{"compound": "zincblende SiGe (110)", "space_group": "F-43m", "system": "7.9 Å film with H-terminated surfaces", "lab value": "Si0.5Ge0.5 (alloy, amorphous): optical gap = 1.43 eV (film, hydrogenated a-Si,Ge:H, about 50 at.% Ge, magnetron sputtered, Tauc plot)", "method": "HSE06", "theoretical energy gap [eV]": 1.92}
{"compound": "Hf₂CN", "space_group": "R-3m", "method": "PW91", "theoretical energy gap [eV]": 0.00}
{"compound": "ZnSnO₃ (100)", "space_group": "C2/m", "system": "film thickness 19.0 Å", "lab value": "ZnSnO3 (phase not stated): band gap = 3.5 eV (1e+20 carriers per cm³)", "method": "PBEsol", "theoretical energy gap [eV]": 0.41}
{"compound": "RbTlTe", "space_group": "Pnma", "method": "HSE06@PBE", "theoretical energy gap [eV]": 1.66}
{"compound": "ZrNF (110)", "space_group": "F-43m", "system": "film thickness 5.5 Å", "method": "AM05", "theoretical energy gap [eV]": 2.49}
{"compound": "Ga₃PAs₂ (100)", "space_group": "Imm2", "system": "film thickness 5.9 Å", "method": "HSE06@PBE", "theoretical energy gap [eV]": 0.84}
{"compound": "α-MgH₂", "method": "PBE", "theoretical energy gap [eV]": 3.72}
{"compound": "MgZnO₂ (11-20)", "space_group": "R3m", "system": "film thickness 8.2 Å", "lab value": "Mg0.5Zn0.5O (alloy): band gap = 4.5 eV (film)", "method": "HSE06@PBE", "theoretical energy gap [eV]": 3.58}
{"compound": "GeSiO₄ (110)", "space_group": "C222₁", "system": "film thickness 15.0 Å", "method": "HSE06@PBE", "theoretical energy gap [eV]": 6.16}
{"compound": "YNbO₄ (001)", "space_group": "P2₁", "system": "film thickness 15.8 Å", "lab value": "bulk YNbO4 (monoclinic fergusonite, C2/c): band gap = 4.55 eV (powder, UV-vis diffuse reflectance)", "method": "PBE", "theoretical energy gap [eV]": 2.62}
{"compound": "LaAlO₃", "space_group": "Imma", "lab value": "LaAlO3 (perovskite): band gap = 5.6 eV (d-state bandgap)", "method": "PBE0", "theoretical energy gap [eV]": 6.00}
{"compound": "GaAlN₂ (11-20)", "space_group": "P3m1", "system": "film thickness 6.3 Å", "method": "HSE06@PBE", "theoretical energy gap [eV]": 3.55}
{"compound": "Al₂HfO₅", "space_group": "Cmcm", "method": "r2SCAN", "theoretical energy gap [eV]": 5.86}
{"compound": "beta-ZrNCl", "lab value": "band gap = 3.0 eV", "method": "LDA", "theoretical energy gap [eV]": 1.71}
{"compound": "InGa₂Al₃P₆", "space_group": "P31m", "method": "LDA", "theoretical energy gap [eV]": 1.41}
{"compound": "GePbN₂O", "space_group": "Cm", "method": "HSE06", "theoretical energy gap [eV]": 1.67}
{"compound": "CdAl₂HfO₆ (11-20)", "space_group": "P-3m1", "system": "film thickness 3.4 Å", "method": "HSE06@PBE", "theoretical energy gap [eV]": 4.42}
{"compound": "cubic CdF₂ (110)", "system": "film thickness 7.5 Å", "lab value": "bulk CdF2 (cubic fluorite, Fm-3m): band gap = 8.0 eV", "method": "LDA", "theoretical energy gap [eV]": 2.92}
{"compound": "CrPSe₄", "space_group": "C2/m", "method": "HSE06", "theoretical energy gap [eV]": 0.96}
{"compound": "ordered chalcopyrite ZnSnP₂ (110)", "system": "film thickness 4.0 Å", "lab value": "bulk ZnSnP2 (chalcopyrite, I-42d): band gap = 1.6 eV (direct, approximate value)", "method": "HSE06@PBE", "theoretical energy gap [eV]": 1.83}
{"compound": "Ni₂GeSi (010)", "space_group": "Pmc2₁", "system": "film thickness 16.9 Å", "method": "optB88-vdW", "theoretical energy gap [eV]": 0.00}
{"compound": "β-CsCl (001)", "system": "film thickness 3.4 Å", "lab value": "bulk CsCl (Pm-3m): band gap = 8.1 eV", "method": "HSE06@PBE", "theoretical energy gap [eV]": 5.61}
{"compound": "Rb₂HfI₃Cl₃", "space_group": "Fmm2", "method": "PBE", "theoretical energy gap [eV]": 2.38}
{"compound": "tetragonal NaNbO₃", "space_group": "P4/mbm", "lab value": "NaNbO3 (Pbcm): band gap = 3.4 eV (approximate typical value)", "method": "r2SCAN0", "theoretical energy gap [eV]": 4.02}
{"compound": "ZrHfO4", "space_group": "P21/m", "system": "(010) surface, 6.9 Å film", "method": "MS2", "theoretical energy gap [eV]": 4.64}
{"compound": "YInTeSe (11-20)", "space_group": "R3m", "system": "film thickness 6.3 Å", "method": "HSE06", "theoretical energy gap [eV]": 1.69}
{"compound": "Mg2SSe", "space_group": "P-4m2", "method": "WC", "theoretical energy gap [eV]": 2.68}
{"compound": "wurtzite CdSe (10-10)", "system": "film thickness 18.7 Å", "lab value": "bulk CdSe (hexagonal, P63mc): band gap = 1.74 eV", "method": "PBE+D4", "theoretical energy gap [eV]": 0.98}
{"compound": "LuNbO₄ (110)", "space_group": "I4₁/amd", "system": "film thickness 5.0 Å", "method": "HSE06@PBE", "theoretical energy gap [eV]": 5.51}
{"compound": "Tl₄V₂O₇ (10-10)", "space_group": "P-3m1", "system": "film thickness 15.8 Å", "method": "HSE03", "theoretical energy gap [eV]": 3.36}
{"compound": "Mg₃ZnGe₄O₁₂", "space_group": "C2", "method": "PBEsol", "theoretical energy gap [eV]": 2.36}
{"compound": "4H-Ge (10-10)", "space_group": "P6₃/mmc", "system": "6.9 Å film with H-terminated surfaces", "method": "PBEsol", "theoretical energy gap [eV]": 0.93}